DFT results

compound & symmetry & case & functional & result & experiment \\
\hline
AlSb (aluminium antimonide) & No. 63 & - & GGA-PBEsol & cell parameter a 5.598 Å; cell length b 6.322 Å; unit-cell parameter c 5.182 Å; calculated density 5.387 g/cm³; nearest-neighbor distance averaged over all atoms 2.796 Å; smallest interatomic separation 2.796 Å & AlSb (F-43m): density = 4.28 g/cm³ \\
ordered SrHf$_{0.5}$Zr$_{0.5}$N$_{2}$ & No. 12 & - & GGA-PBEsol & cell parameter a 11.90 Å; cell length b 3.334 Å; unit-cell parameter c 5.775 Å; calculated density 7.362 g/cm³; nearest-neighbor distance averaged over all atoms 2.335 Å; angle β between the conventional lattice vectors a and c 99.31 ° & - \\
PbSi$_{11}$ & No. 156 & As incorporated on the Si sublattice (AsSi) (site 5 of 11), 1 out of 44 & GGA-PBEsol & cell parameter a 3.908 Å; unit-cell parameter c 19.33 Å; average distance from the dopant site to its 4 nearest neighbors 2.448 Å; relative change in volume per atom 0.092 % & - \\
CaIn2As2 & P63/mmc & - & GGA-PBE & cell parameter a 4.218 Å; unit-cell parameter c 17.88 Å & a = 4.148, c = 17.726 Å (hexagonal EuIn2P2 type, single crystal, 200 K, single-crystal X-ray diffraction) \\
RbYCdN$_{2}$ & No. 25 & Ga incorporated on the Cd sublattice (GaCd), 1 out of 6 & GGA-PBEsol & cell parameter a 4.159 Å; cell length b 4.162 Å; unit-cell parameter c 6.656 Å; average distance from the dopant site to its 4 nearest neighbors 2.056 Å; relative change in volume per atom 0.608 % & - \\
Sn2S3Te & Ima2 & Cl substituting for S (site 1 of 2), 1 in 12 & r²SCAN & cell parameter a 7.925 Å; cell length b 10.70 Å; unit-cell parameter c 7.499 Å; average distance from the dopant site to its 3 nearest neighbors 2.855 Å; relative change in volume per atom 1.011 % & - \\
NbO (niobium(II) oxide) & No. 221 & Ta incorporated on the Nb sublattice (TaNb), 1 out of 12 & r²SCAN & cell parameter a 4.217 Å; average distance from the dopant site to its 4 nearest neighbors 2.094 Å; relative change in volume per atom -0.003 % & - \\
GeSb$_{2}$S$_{2}$Te$_{2}$ & No. 160 & Cu incorporated on the Ge sublattice (CuGe), 1 out of 4 & rev-vdW-DF2 & cell parameter a 4.080 Å; unit-cell parameter c 39.06 Å; average distance from the dopant site to its 6 nearest neighbors 3.003 Å; relative change in volume per atom -0.443 % & - \\
Re$_{2}$C & No. 194 & - & r²SCAN & cell parameter a 2.851 Å; unit-cell parameter c 9.856 Å & a = 2.842, c = 9.858 Å (powder XRD) \\
LaNi2P2 & I4/mmm & S substituting for P, 25% S & r²SCAN & cell parameter a 3.846 Å; unit-cell parameter c 10.95 Å; average distance from the dopant site to its 5 nearest neighbors 2.467 Å; relative change in volume per atom 4.887 % & - \\
trigonal GST147 & - & Pb incorporated on the Sb sublattice (PbSb) (site 1 of 2), 1 out of 16 & r2SCAN+rVV10 & cell parameter a 4.269 Å; unit-cell parameter c 24.06 Å; average distance from the dopant site to its 6 nearest neighbors 3.167 Å; relative change in volume per atom -0.616 % & - \\
Co$_{2}$NiAg & No. 156 & - & GGA-PBEsol & cell parameter a 2.576 Å; unit-cell parameter c 16.84 Å & - \\
HfTiN & No. 65 & - & r²SCAN & cell parameter a 7.021 Å; cell length b 7.499 Å; unit-cell parameter c 3.142 Å; calculated density 9.651 g/cm³; nearest-neighbor distance averaged over all atoms 2.132 Å; smallest interatomic separation 2.102 Å & - \\
NbW$_{2}$MoS$_{8}$ & No. 187 & - & r2SCAN+D3(BJ) & cell parameter a 3.208 Å; unit-cell parameter c 24.56 Å & - \\
ordered In$_{0.75}$Al$_{0.25}$N & No. 156 & Zn incorporated on the Al sublattice (ZnAl), 1 out of 4 & GGA-PBE & cell parameter a 3.478 Å; unit-cell parameter c 11.32 Å; average distance from the dopant site to its 4 nearest neighbors 2.155 Å; relative change in volume per atom 0.859 % & - \\
CaCd3 & Pm-3m & - & GGA-PBEsol & cell parameter a 4.556 Å; calculated density 6.623 g/cm³; nearest-neighbor distance averaged over all atoms 3.222 Å; smallest interatomic separation 3.222 Å & - \\
AlB3P2Sb2 & Cmm2 & - & r²SCAN & cell parameter a 7.164 Å; cell length b 7.325 Å; unit-cell parameter c 5.198 Å & - \\
ordered Hf$_{0.25}$Zr$_{0.75}$N & No. 164 & Ti incorporated on the Zr sublattice (TiZr) (site 1 of 3), dopant: Ti, 16.7% & GGA-PBEsol & cell parameter a 3.125 Å; unit-cell parameter c 21.54 Å; average distance from the dopant site to its 6 nearest neighbors 2.194 Å; relative change in volume per atom -2.508 % & - \\
Pb4SnS3Te2 & I4mm & - & r²SCAN & cell parameter a 4.370 Å; unit-cell parameter c 30.97 Å; calculated density 7.292 g/cm³; nearest-neighbor distance averaged over all atoms 2.947 Å; smallest interatomic separation 2.800 Å & - \\
ordered Al$_{0.5}$Ga$_{0.5}$N & No. 166 & Ge incorporated on the Ga sublattice (GeGa), dopant: Ge, 6.25% & r²SCAN & cell parameter a 2.926 Å; unit-cell parameter c 14.35 Å; average distance from the dopant site to its 6 nearest neighbors 2.099 Å; relative change in volume per atom 0.674 % & - \\
C15 YIr2 & Fd-3m & Cu substituting for Ir, 1 in 16 & r²SCAN & cell parameter a 7.533 Å; average distance from the dopant site to its 6 nearest neighbors 2.633 Å; relative change in volume per atom -0.625 % & - \\
GeSi3C & Cm & - & GGA-PBEsol & cell parameter a 18.57 Å; cell length b 3.545 Å; unit-cell parameter c 5.097 Å; calculated density 3.475 g/cm³; nearest-neighbor distance averaged over all atoms 2.065 Å; angle β between the conventional lattice vectors a and c 105.9 ° & - \\
W3Mo5N8 & P-6m2 & S substituting for N (site 4 of 4), 4.17% S & r²SCAN & cell parameter a 2.863 Å; unit-cell parameter c 23.14 Å; average distance from the dopant site to its 6 nearest neighbors 2.320 Å; relative change in volume per atom 1.796 % & - \\
CaBi$_{2}$ & - & thin (001)-oriented layer, ~9 Å thick & GGA-PBEsol & cell parameter a 4.719 Å; cell length b 16.77 Å; nearest-neighbor distance averaged over all atoms 3.114 Å; thickness excluding van der Waals radii 6.870 Å & - \\
AgAu$_{7}$ & No. 225 & - & r²SCAN & cell parameter a 8.245 Å & - \\
In$_{2}$GeSiO$_{7}$ & No. 8 & F incorporated on the O sublattice (FO) (site 3 of 5), 1 out of 21 & GGA-PBEsol & cell parameter a 6.649 Å; cell length b 8.863 Å; unit-cell parameter c 4.897 Å; average distance from the dopant site to its 2 nearest neighbors 1.993 Å; relative change in volume per atom 2.730 % & - \\
Sc$_{6}$FeSb$_{2}$ & No. 189 & Pb incorporated on the Sb sublattice (PbSb), 1 out of 6 & GGA-PBEsol & cell parameter a 7.572 Å; unit-cell parameter c 3.851 Å; average distance from the dopant site to its 9 nearest neighbors 3.031 Å; relative change in volume per atom 0.574 % & - \\
In5P4As & Cm & - & r²SCAN & cell parameter a 7.279 Å; cell length b 4.204 Å; unit-cell parameter c 17.32 Å & - \\
MgB$_{2}$Si$_{2}$ & No. 58 & - & GGA-PBEsol & cell parameter a 5.634 Å; cell length b 7.101 Å; unit-cell parameter c 3.396 Å & - \\
FeB (iron monoboride) & No. 63 & Cr incorporated on the Fe sublattice (CrFe), dopant: Cr, 8.33% & GGA-PBEsol & cell parameter a 2.857 Å; cell length b 7.456 Å; unit-cell parameter c 2.939 Å; average distance from the dopant site to its 7 nearest neighbors 2.138 Å; relative change in volume per atom 0.995 % & - \\
ordered Hf$_{0.25}$Ti$_{0.25}$Zr$_{0.5}$O$_{2}$ & No. 21 & - & r²SCAN & cell parameter a 5.575 Å; cell length b 10.43 Å; unit-cell parameter c 5.582 Å & - \\
Si$_{2}$CGe & No. 26 & - & r²SCAN & cell parameter a 3.441 Å; cell length b 6.092 Å; unit-cell parameter c 5.724 Å & - \\